According to r2SCAN meta-GGA, Sr2HfSnO6 [I4/m, No. 87] has an average electron effective mass of 0.39 mₑ.
At the HSE06@PBE level, HgInGaTe4 [I-4, No. 82] ((001) plane strained biaxially by +2.25%, remaining dimensions unchanged) shows a computed E_g of 1.10 eV.
According to optB88-vdW, LiPt2Sn [Fm-3m] has a ΔH_f of -0.60 eV/atom.
According to PBE+D4, Sr2NH [R-3m] has a computed E_g of 1.79 eV.
According to r2SCAN meta-GGA, Pb2TiHfO6 [P4/mmm, No. 123] (external pressure of 2 GPa) has an a of 4.034 angstrom, a c-axis length of 7.990 angstrom, a mass density of 9.408 g cm⁻³, a mean distance to the closest neighbouring atom of 2.138 angstrom, a shortest O–neighbor distance in the first coordination shell of 1.915 angstrom and a distance from O to its farthest first-shell neighbor of 2.080 angstrom.
According to GGA-PBE, TaSiC2 [P3m1, No. 156] (remark: doubtful: it includes the strain energy of another functional's geometry) has a ΔH_f of 0.00 eV/atom.
At the GGA-PBE level, ordered In0.5Ga0.5N [R-3m, No. 166] shows a stiffness matrix element C33 of 381.0 GPa, a stiffness matrix element C44 of 95.54 GPa, a Voigt-Reuss-Hill Poisson ratio ν_VRH of 0.360, a polycrystalline P-wave velocity of 5.701 km/s, a polycrystalline transverse sound velocity of 2.663 km/s and an elastic Debye temperature θ_D of 396.7 K.
According to TPSS, RuCo2NiSi8 [C2/m, No. 12] has a computed E_g of 0.00 eV.
In experiments on unstrained CaMgC2O6 (R-3), the highest zone-centre phonon is 1441 cm⁻¹ (295 K, Raman). According to GGA-PBEsol, dolomite CaMgC2O6 ((0001) biaxial strain, ε = -2.4%) (remark: without LO-TO splitting) has a highest optical phonon frequency at Γ of 1458 cm⁻¹.
According to MACE-MPA-0 (machine-learned potential), CsLaHf2O6 [P4/mmm, No. 123] has a volume per atom of 14.5 Å3/atom.
At the HSE06@PBE level, InGa2P3 [P3m1] (-3.6% biaxial strain in the (11-20) plane, other dimensions held) shows a computed E_g of 1.64 eV.
According to GGA-PBE, AuIn [P4/mmm, No. 123] (Cmmm starting structure) has a polycrystalline shear modulus in the Voigt-Reuss-Hill approximation of 5.99 GPa, an E_VRH of 17.46 GPa, a stiffness matrix element C11 of 80.76 GPa, a stiffness matrix element C12 of 63.18 GPa, a stiffness matrix element C13 of 59.93 GPa and a stiffness matrix element C33 of 93.30 GPa.
According to GGA-PBE, Ca3Mn4Si4 [I-43m] has a volume per atom of 18.1 Å3/atom.
According to GGA-PBEsol, Co2PdNi [R-3m] has an a of 2.554 angstrom, a c-axis length of 49.35 angstrom, a mass density of 10.11 g cm⁻³, a mean distance to the closest neighbouring atom of 2.464 angstrom, a shortest Pd–neighbor distance in the first coordination shell of 2.554 angstrom and a distance from Pd to its farthest first-shell neighbor of 2.819 angstrom.
According to GGA-PBE, CdZn2O3 [Imm2, No. 44] has a computed smallest valence-to-conduction band gap at the same k-point of 0.147 eV.
At the GGA-PBE level, fluorite-type PtGa2 [Fm-3m, No. 225] ((001) biaxial strain, ε = -0.8%) shows a lowest q = 0 optical phonon frequency ν_opt (minus sign if imaginary) of 155.9 cm⁻¹.
According to GGA-PBE, FeCo2Pd5 [Pm, No. 6] has a D(E) averaged from about 0.2 eV below to about 0.2 eV above E_F of 0.898 states/eV per atom, a spin polarization near E_F of -66.68 % and a largest on-site spin moment of 3.049 Bohr magnetons.
According to PBE+D3(BJ), Be3CS [P3m1, No. 156] ((0001) biaxial strain, ε = -1.2%) has a ΔE vs. the undeformed cell of 3.622 meV atom⁻¹ and a direction-averaged in-plane stress σ_ip (positive for tension) of -4.806 GPa.
At the GFN1-xTB (tight binding) level, ordered Ga0.75Al0.25As [I-42m, No. 121] ((100) biaxial strain, ε = +1.5%) (remark: without LO-TO splitting) shows a highest optical phonon frequency at Γ of 315 cm⁻¹.
At the PET-OMAD-S (machine-learned potential) level, ZnSiAs2 (zinc silicon arsenide) [P3m1, No. 156] shows a volume per atom of 21.7 Å3/atom.
According to GGA-PBE, Y2Al3BN6 [Cm] (remark: doubtful) has a harmonic average of the effective mass of holes over crystal directions of 3.639 mₑ.
According to PET-OMAD-S (machine-learned potential), Zn4SiGe3N8 [P1, No. 1] (uniaxial strain ∥ [010]: -2.4%) has a volume per atom of 11.5 Å3/atom.
According to MACE-MPA-0+D3(BJ) (machine-learned potential), Y2SiGeO7 [Cm, No. 8] has a volume per atom of 13.7 Å3/atom.
According to GGA-PBE, Ti3P2S3 [P-62m] (-0.5% biaxial strain in the (0001) plane) has an a of 6.759 angstrom, a c-axis length of 3.401 angstrom, a mass density of 3.723 g cm⁻³, a mean distance to the closest neighbouring atom of 2.437 angstrom, a shortest P–neighbor distance in the first coordination shell of 2.679 angstrom and a distance from P to its farthest first-shell neighbor of 2.679 angstrom.